Task: estimate the revPBE result for cadmium dichloride in R3̄m (remark: it relaxed far from the starting structure).
Answer: volume 36.0 Å³ per atom
Experimentally, it has a volume of 24.94 Å³/atom (diffraction).

Q: What does PBE0 give for Bi3FeMo2O12 in C2/c?
A: The volume is 13.9 Å³ per atom.